DFT results

compound & symmetry & case & experimental value & method & remark & result \\
\hline
trigonal Fe2Co3Pt & No. 164 & uniaxially strained by -1.2% along [0001] & - & DFT (PBEsol) & - & electronic density of states near the Fermi level (within about 0.2 eV) 0.924 states/eV per atom; electron spin polarization in an energy window around EF -49.58 %; highest spin magnetic moment among all atomic sites 2.643 μB; strain energy 2.298 meV atom⁻¹; uniaxial stress σ (positive in tension) -4.914 GPa \\
tetragonal Nb4Pb3 & No. 139 & - & - & DFT (PBEsol) & - & electronic density of states near the Fermi level (within about 0.2 eV) 0.645 states/eV per atom \\
monoclinic molybdenum diarsenide & No. 12 & ε_biax = +1.2% in the (001) plane & - & DFT (PBEsol) & - & electronic density of states near the Fermi level (within about 0.2 eV) 0.379 states/eV per atom; strain energy 4.310 meV atom⁻¹; average in-plane stress (tensile positive) 3.409 GPa \\
HfAuSiAs & P4/nmm & - & - & SOGGA & - & electronic density of states near the Fermi level (within about 0.2 eV) 0.202 states/eV per atom \\
tetragonal HfTi3N2 & No. 99 & uniaxially strained by +1.5% along [001] & - & HSE06 hybrid DFT & - & electronic density of states near the Fermi level (within about 0.2 eV) 0.334 states/eV per atom; strain energy 2.092 meV atom⁻¹; uniaxial stress σ (positive in tension) 3.422 GPa \\
hexagonal TiNi3SiGe & No. 187 & - & - & vdW-DF2 & - & electronic density of states near the Fermi level (within about 0.2 eV) 0.788 states/eV per atom \\
Co & Fm-3m & - & Co (cubic close-packed (fcc), nanocrystalline, Fm-3m): ordered moment = 1.8 μB (film, 21.6 nm, for Co, 300 K, SQUID magnetometry) & HSE06 hybrid DFT & - & electronic density of states near the Fermi level (within about 0.2 eV) 0.434 states/eV per atom; electron spin polarization in an energy window around EF -53.88 %; highest spin magnetic moment among all atomic sites 1.974 μB \\
orthorhombic BaIr & No. 63 & - & - & DFT (PBEsol) & - & electronic density of states near the Fermi level (within about 0.2 eV) 0.527 states/eV per atom; total-energy difference E − E_R-3m 43.67 meV atom⁻¹ \\
orthorhombic manganese tetraboride & No. 58 & uniaxially strained by +2.25% along [100] & - & AM05 & - & electronic density of states near the Fermi level (within about 0.2 eV) 0.228 states/eV per atom; electron spin polarization in an energy window around EF -3.34 %; highest spin magnetic moment among all atomic sites 0.530 μB \\
monoclinic AuNiO2 & No. 15 & - & - & r2SCAN meta-GGA & - & electronic density of states near the Fermi level (within about 0.2 eV) 0.396 states/eV per atom; electron spin polarization in an energy window around EF 78.37 %; highest spin magnetic moment among all atomic sites 1.203 μB \\
tetragonal PtNi2Ga & No. 119 & external pressure of 5 GPa & - & DFT (PBEsol) & - & electronic density of states near the Fermi level (within about 0.2 eV) 1.222 states/eV per atom; ⟨vF⟩ 2.223 10⁵ m/s \\
tetragonal CoNi7Si2 & No. 139 & - & - & DFT (PBEsol) & not the ground state; doubtful & electronic density of states near the Fermi level (within about 0.2 eV) 0.861 states/eV per atom; electron spin polarization in an energy window around EF -53.55 % \\
tetragonal HfTi4N5 & No. 139 & uniaxially strained by +1.5% along [110] & - & HSE06 hybrid DFT & - & electronic density of states near the Fermi level (within about 0.2 eV) 0.337 states/eV per atom; strain energy 3.672 meV atom⁻¹; uniaxial stress σ (positive in tension) 7.391 GPa \\
tetragonal AuCu2Ag & No. 119 & - & - & r2SCAN meta-GGA & - & electronic density of states near the Fermi level (within about 0.2 eV) 0.265 states/eV per atom; ⟨vF⟩ 11.99 10⁵ m/s \\
cubic Ba4Pt & No. 221 & - & - & DFT (PBEsol) & - & electronic density of states near the Fermi level (within about 0.2 eV) 0.760 states/eV per atom \\
B11 TiAu & P4/nmm & -1% biaxial strain in the (001) plane & - & HSE06 hybrid DFT & - & electronic density of states near the Fermi level (within about 0.2 eV) 0.375 states/eV per atom; ⟨vF⟩ 5.996 10⁵ m/s \\